First-principles data

| crystal | space group | case | theory | remark | result | lab value |
|---|---|---|---|---|---|---|
| HgCo3Si4O11Cl2 | Cm | scheme: MBD-FI, parts: layers | HSE06 without dispersion (on r2SCAN+U+rVV10's structures) | - | HSE06 exfoliation energy without dispersion correction -3.5 meV Å⁻² | - |
| CsAl$_{3}$Sb$_{2}$Te$_{2}$ | No. 131 | - | G0W0 from r2SCAN | - | theoretical QP gap at the G0W0 level 2.21 eV | - |
| NdInO3 | Pnma | - | DFT-HSE06 | without spin-orbit coupling | N$_{v}$*K* (electrons, HSE06) 1; m$_{e}$* (HSE06, lightest direction) 0.37 mₑ; HSE06 electron effective mass along the heaviest direction 0.43 mₑ; minimum vertical separation between the two lowest conduction bands near the CBM (HSE06) 2.24 eV; assured HSE06 conduction-band complexity factor 1; assured HSE06 electron DOS effective mass 0.39 mₑ | - |
| CoGeO4 | Cmmm | - | DFT-r2SCAN | - | highest magnetic moment on any atom 0.55 μ_B; saturation magnetization 0.22 T; abs((N_↑ − N_↓)/(N_↑ + N_↓)) at E$_{F}$ 100 %; magnetic energy difference ΔE = E$_{other}$ − E$_{FM}$ (lowest-energy other order) 6 meV per magnetic atom | - |
| Rb$_{3}$GdSc$_{2}$O$_{6}$ | No. 12 | - | an estimate of Ce³⁺'s light (r2SCAN+U ΔSCF and a learned potential's force constants) | - | estimated ΔE$_{Stokes}$(Ce³⁺) 0.32 eV; estimated spectral width of each of the two luminescence bands of trivalent cerium at room temperature 249 meV | - |
| FeNiSi$_{4}$ | No. 123 | - | DFT-r2SCAN | - | density 4.93 g/cc; energy relative to competing phases 29 meV per atom; cohesive energy 4.95 eV/atom; total density of states (TDOS) at E$_{F}$ 0.34 per eV per atom | - |
| Sc$_{3}$AsS$_{3}$ | No. 221 | - | DFT-r2SCAN | - | bulk modulus K 90 GPa | - |
| LiMnO2 | I41/a | - | r2SCAN+U | - | highest magnetic moment on any atom 3.31 μ_B; saturation magnetization 0.00 T; magnetic energy difference ΔE = E$_{other}$ − E$_{FM}$ (lowest-energy other order) -24 meV per magnetic atom | LiMnO2 (Pmmn): ordered moment = 3.69 μB (for Mn, at 11 K, by neutron diffraction, on a powder) |
| LiAgGa$_{2}$O$_{4}$ | No. 7 | - | DFT-r2SCAN | - | theoretical bandgap 1.42 eV | - |
| SrAl$_{2}$ThO$_{6}$ | No. 123 | - | DD-RSH-CAM with spin-orbit coupling | - | theoretical bandgap 6.64 eV | - |
| Lu$_{12}$Zr$_{11}$PO$_{41}$N | No. 8 | pH: 7 | a Pourbaix diagram (r2SCAN, with tabulated energies of ions and oxides) | - | Gibbs free energy relative to the stable Pourbaix phases at 1.23 V and pH 7 0.28 eV/atom; fraction of non-O, non-H atoms dissolved or released as gas at pH 7 and 1.23 V 48 %; volume ratio of oxygen-containing solid products to the parent phase at pH 7 and 1.23 V 0.5 | - |
| ReCoNi$_{12}$Zn$_{2}$ | No. 123 | - | DFT-r2SCAN | - | shear modulus G 104 GPa; Young's modulus of elasticity 270 GPa | - |
| Fe$_{3}$Ga$_{2}$Te$_{2}$ | No. 12 | - | DFT-r2SCAN | - | shear modulus G 15 GPa; Young's modulus of elasticity 39 GPa | - |
| Ca$_{3}$Sc$_{8}$In$_{3}$Se$_{8}$S$_{8}$ | No. 166 | - | r2SCAN+rVV10 | - | formation enthalpy -1.89 eV/atom | - |
| NiIr$_{7}$(110) | No. 225 | - | DFT-r2SCAN | - | work function 5.03 eV | - |
| Zr$_{5}$H$_{4}$S$_{2}$ | No. 139 | - | DFT-r2SCAN | - | shear modulus G 57 GPa; Young's modulus of elasticity 148 GPa | - |
| KAsF$_{6}$ | No. 148 | - | DFT-r2SCAN | - | volume 13.8 A^3/atom | volume = 14.17 Å³/atom (291 K, diffraction) |
| BaLa2GeS2 | P-3m1 | (01-12) surface | DFT-r2SCAN | - | work function 2.95 eV | - |
| CsGaS2-mC16 | C2/c | - | G0W0 from r2SCAN | - | theoretical E$_{g}$,dir − E$_{g}$ (G0W0, no excitonic effects) 0.05 eV | - |
| Na$_{2}$MoO$_{2}$F$_{4}$·H$_{2}$O | No. 19 | - | r2SCAN+rVV10 | - | net magnetic moment μ 0.00 μB/atom | - |
| Li$_{23}$N$_{8}$H | No. 156 | ion: Li, by: vacancy, directions: 3 | a learned potential (on structures that it relaxed and DFT didn't) | - | Li vacancy migration barrier for 3D diffusion (machine-learning potential) 0.17 eV | - |
| Dy$_{2}$CF$_{2}$ | No. 166 | - | DFT-HSE06 | 4f levels left out | theoretical min. direct gap 1.88 eV | - |
| TaPd$_{3}$ | No. 59 | - | DFT-r2SCAN | - | density 13.67 g/cc; energy relative to competing phases -53 meV per atom; cohesive energy 5.55 eV/atom; total density of states (TDOS) at E$_{F}$ 0.32 per eV per atom | - |
| Ta$_{2}$NbB$_{6}$ | No. 191 | - | DFT-PBEsol | - | density 10.59 g/cc; energy relative to competing phases 20 meV per atom; total density of states (TDOS) at E$_{F}$ 0.35 per eV per atom | - |
| W$_{2}$Mo$_{2}$C$_{3}$O$_{2}$ | No. 166 | - | DFT-r2SCAN | - | theoretical bandgap 0.00 eV | - |
| CaNb2O4 | Pbcm | - | DFT-r2SCAN | - | formation enthalpy -2.91 eV/atom | - |
| LuCuZnSe3 | R3m | - | DFT-r2SCAN | - | volume 22.5 A^3/atom | - |
| ZnIn$_{2}$Ga$_{4}$SnN$_{8}$ | No. 81 | - | G0W0 with spin-orbit coupling | - | theoretical bandgap 1.54 eV | - |
| ordered AgIn$_{3.5}$Ga$_{1.5}$S$_{8}$ | No. 160 | - | DFT-r2SCAN | - | volume 21.9 A^3/atom | - |
| Sc$_{5}$GeNb$_{18}$S$_{36}$ | No. 149 | - | DFT-r2SCAN | - | volume 19.1 A^3/atom | - |
| SrCe$_{2}$O$_{4}$ | No. 62 | - | DFT-r2SCAN | - | volume 16.2 A^3/atom | - |
| Zr$_{3}$SbO$_{8}$ | No. 1 | - | DFT-r2SCAN | - | bulk modulus K 67 GPa | - |